Task: estimate the MACE-MPA-0 (machine-learned potential) result for α-CsCl.
Answer: atomic volume 37.0 Å^3/atom
Experimentally, it has a volume of 34.84 Å³/atom (diffraction).